Calculated properties

r2SCAN+D4 gives monoclinic BaSrCaS<sub>3</sub> (C2/m) an average volume per atom of 27.6 Å³/atom. DFT-PBEsol predicts that ZrNi2In (P63/mmc) has an average volume per atom of 15.6 Å³/atom. r2SCAN+rVV10 gives hexagonal Sc<sub>2</sub>SeS (P6<sub>3</sub>/mmc) an average volume per atom of 18.8 Å³/atom. PET-MAD-S 1.6 (machine-learned potential) gives cubic Sr<sub>2</sub>AlVO<sub>6</sub> (Fm-3m) an average volume per atom of 10.9 Å³/atom. DFT-r2SCAN predicts that tetragonal Ag<sub>2</sub>AlGaS<sub>4</sub> (I-4) has an average volume per atom of 21.4 Å³/atom. MEAM (force field) predicts that monoclinic Si<sub>3</sub>C<sub>2</sub> (Cm) ((001) biaxial strain, ε = +0.8%) (remark: doubtful: it relaxed to a cell whose proportions differ from the given one's by over 8%) has an average volume per atom of 11.9 Å³/atom. DFT-r2SCAN predicts that rhombohedral MgCd<sub>3</sub>Ge<sub>8</sub> (R-3m) has an average volume per atom of 22.1 Å³/atom. DFT-r2SCAN predicts that hexagonal Ti<sub>6</sub>Zn<sub>2</sub>As (P-62m) has an average volume per atom of 16.2 Å³/atom. PET-OMat-S (machine-learned potential) predicts that orthorhombic CoPtNi (Imm2) has an average volume per atom of 12.6 Å³/atom. DFT-PBEsol gives orthorhombic BaFe<sub>2</sub>PAs (Fmm2) an average volume per atom of 18.0 Å³/atom. r2SCAN+SOC predicts that tetragonal Ta<sub>2</sub>NbAu (P4/mmm) has an average volume per atom of 17.7 Å³/atom. vdW-DF2 gives monoclinic Mg<sub>2</sub>HgZnTeS<sub>3</sub> (Cm) an average volume per atom of 27.0 Å³/atom. PET-MAD-S 1.6 (machine-learned potential) gives hexagonal molybdenum dinitride (P-6m2) (at 5 gigapascals) an average volume per atom of 9.2 Å³/atom. CHGNet 0.3.0 (machine-learned potential) gives trigonal Cd<sub>2</sub>STe (P3m1) an average volume per atom of 30.8 Å³/atom. EAM (force field) gives monoclinic Ni<sub>4</sub>Au (C2/m) an average volume per atom of 12.4 Å³/atom. DFT-r2SCAN predicts that BaGa (R-3m) (-3% uniaxial strain along [11-20]) has an average volume per atom of 38.5 Å³/atom. DFT-PBEsol predicts that monoclinic Rb<sub>2</sub>ZrCl<sub>2</sub>I<sub>4</sub> (C2/m) has an average volume per atom of 36.7 Å³/atom. r2SCAN+D3(BJ) predicts that tetragonal silicon disulfide (P4<sub>2</sub>/nmc) has an average volume per atom of 20.8 Å³/atom. Experimentally, SiS2 (I-42d) has a volume of 21.34 Å³/atom (diffraction). MACE-MPA-0 (machine-learned potential) predicts that cubic RhPS (P2<sub>1</sub>3) has an average volume per atom of 15.8 Å³/atom. DFT-PBEsol predicts that orthorhombic Y<sub>2</sub>Cu<sub>2</sub>Ga (Cmmm) has an average volume per atom of 19.3 Å³/atom. DFT-r2SCAN predicts that ZnTe (R3m) has an average volume per atom of 28.6 Å³/atom. In the lab, ZnTe (F-43m) shows a volume of 28.22 Å³/atom (diffraction). DFT-r2SCAN gives trigonal TiGe<sub>3</sub>C<sub>4</sub> (P3m1) an average volume per atom of 12.3 Å³/atom. DFT-PBEsol gives trigonal YAl<sub>2</sub>Ge<sub>2</sub> (P-3m1) an average volume per atom of 20.3 Å³/atom. When it is measured, the volume is 20.52 Å³/atom (diffraction). r2SCAN+SOC gives BaCdTiSe4 (P4/nbm) an average volume per atom of 32.1 Å³/atom.